DFT results

a model fitted to full electron-phonon transport (PBEsol, on bands fitted to HSE06's, with spin-orbit coupling) run on tetragonal Cd2SiS4 [I-42m] finished: maximum p-type power factor (direction-averaged, from a model fitted to full matrix elements) = 5.4 μW/(cm K²)
HSE06, with r2SCAN's spin-orbit correction run on tetragonal HgBeS2 [I-42d] finished: computed bandgap of the photodiode absorber = 2.52 eV
isotropic Eliashberg theory in r2SCAN run on orthorhombic ZrTiC [Imma] finished: isotropic Eliashberg Tc (r2SCAN) = 0.0 K
r2SCAN run on tetragonal copper aluminum telluride [I-42d] finished: κL along a at room temperature (BTE, r2SCAN) = 9.90 W/(m·K), BTE-calculated b-direction phonon thermal conductivity κph at room temperature in r2SCAN = 9.90 W/(m·K), κL along c at room temperature (r2SCAN-BTE) = 9.76 W/(m·K), Λ50 at room temperature (phonon BTE, r2SCAN) = 150.1 nm, average lattice thermal conductivity κL at room temperature without isotope scattering (Boltzmann transport equation, r2SCAN) = 10.08 W/(m·K), four-phonon contribution to the total scattering rate of heat-carrying phonons at room temperature (BTE, r2SCAN) = 16.0 %; vs experiment: thermal conductivity 0.0325 W/(cm K), or 3.25 W/(m K) (chalcopyrite), thermal conductivity 5.6 W/(m K) (300 K, less the electrons' part)
HSE06 run on O3-NaScO2 finished: net magnetic moment μ = 0.00 μB/atom
r2SCAN run on rhombohedral Ca3Lu4O9 [R3] finished: B0 = 134 GPa
r2SCAN, from the elastic constants run on tetragonal Hf3GeO8 [I-42m] finished: longitudinal elastic wave velocity of the polycrystalline aggregate = 5.65 km/s, transverse elastic wave velocity vt of the polycrystalline material = 2.39 km/s, θD from the elastic constants Cij = 338 K
Boltzmann equation in PET-OMat, on a structure that the potential relaxed and DFT didn't run on monoclinic TlHgO [C2/m], temperature: 300 finished: relative coherence contribution to the lattice thermal conductivity at room temperature (BTE, machine-learned potential) = 8.00 %, 4-phonon scattering normalised by total scattering for heat-transporting modes at room temperature (phonon Boltzmann equation, MLFF) = 22.0 %, phonon mean free path at which the normalized cumulative κL reaches 0.5 (BTE with an MLFF, T = 300 K) = 7.9 nm, 300 K lattice thermal conductivity (LTC) along a from the Peierls–Boltzmann equation using a machine-learned potential = 1.69 W/(m·K), MLIP-based phonon thermal conductivity in the b direction at room temperature from Boltzmann transport theory = 0.88 W/(m·K), c-axis lattice thermal conductivity at room temperature from the Boltzmann transport equation with a machine-learned potential = 0.92 W/(m·K)
r2SCAN run on Sc6Fe2Al [Immm] finished: photon-energy span of the hyperbolic band = 0.00 eV, C*ab = 2, L* colour parameter = 78.6, a* (CIE 1976 L*a*b*) = 0.00, CIE b* = 2, smallest principal plasma frequency ħω_p = 1.17 eV
r2SCANh run on tetragonal CuZn2GaTe4 [I-42m] finished: average volume per atom = 27.9 Å^3/atom
r2SCAN run on monoclinic Ag4TeO5 [C2/c] finished: r2SCAN-calculated ε_inf = 6.94
anisotropic Eliashberg theory in r2SCAN run on orthorhombic LaZn2 [Imma] finished: superconducting transition temperature from anisotropic Eliashberg theory in r2SCAN, including any correction for spin-orbit coupling = 6.2 K
r2SCAN run on tetragonal Ra4OF6 [P42/nmc] finished: density ρ = 6.60 g/cm3, energy relative to the most stable decomposition products = 27 meV/atom, cohesive energy Ec = 5.03 eV atom⁻¹
r2SCAN+rVV10 run on rhombohedral Ag3NSeO3 [R3c] finished: density ρ = 6.64 g/cm3, energy relative to the most stable decomposition products = 331 meV/atom, cohesive energy Ec = 3.31 eV atom⁻¹
HSE06 run on monoclinic Al2Te2Se [Cc] finished: computed band gap Eg = 2.88 eV
r2SCAN run on HfZnGa [P-6m2] finished: rigidity modulus = 86 GPa, Young's modulus = 211 GPa
r2SCAN run on monoclinic Ca3AlN3 [P21/c] finished: r2SCAN-calculated ε_inf = 5.27
r2SCAN run on monoclinic Ti3SnO8 [P2] finished: rigidity modulus = 92 GPa, Young's modulus = 242 GPa
r2SCAN run on hexagonal Ca2LaCu6 [P6/mmm] finished: net magnetic moment μ = 0.00 μB/atom
r2SCAN run on Li2CuAs [P63/mmc] finished: electrical resistivity at 300 K = 38.7 μΩ cm
r2SCAN+rVV10 run on Ca3Al2P4 [C2/c] finished: density ρ = 2.49 g/cm3, energy relative to the most stable decomposition products = -35 meV/atom, cohesive energy Ec = 4.34 eV atom⁻¹; vs experiment: density 2.474 g/cm³ (monoclinic, 200 K, calculated from X-ray cell)
r2SCAN run on ScAlO3 perovskite [Pnma] finished: formation energy = -3.58 eV atom⁻¹
rev-vdW-DF2 run on SrInCl3 [Cmcm] finished: density ρ = 3.35 g/cm3, energy relative to the most stable decomposition products = 36 meV/atom
r2SCAN+U run on CoFeO(PO4) [Pnma] (remark: without scattering by spins) finished: lattice thermal conductivity along the a axis at room temperature from the Boltzmann transport equation with r2SCAN+U = 2.80 W/(m·K), r2SCAN+U phonon thermal conductivity in the b direction at room temperature from the Boltzmann transport equation = 5.05 W/(m·K), r²SCAN+U Boltzmann transport lattice thermal conductivity κ_lat along [001] at room temperature = 2.95 W/(m·K), largest eigenvalue of κ_lat (r2SCAN+U, phonon BTE, T = 300 K) = 5.05 W/(m·K), average lattice thermal conductivity of the isotopically pure crystal at room temperature (BTE, r2SCAN+U) = 3.62 W/(m·K)